Calculated properties

Task: estimate the TM result for MoCr2C (Cmcm).
Answer: electronic DOS in a window of about ±0.2 eV centered on the Fermi energy 0.732 states/eV per atom

Q: What does optPBE-vdW give for silver aluminium telluride (I-42d)?
A: The average volume per atom is 31.8 Å3/atom.
Experimentally, it has a volume of 29.31 Å³/atom (diffraction).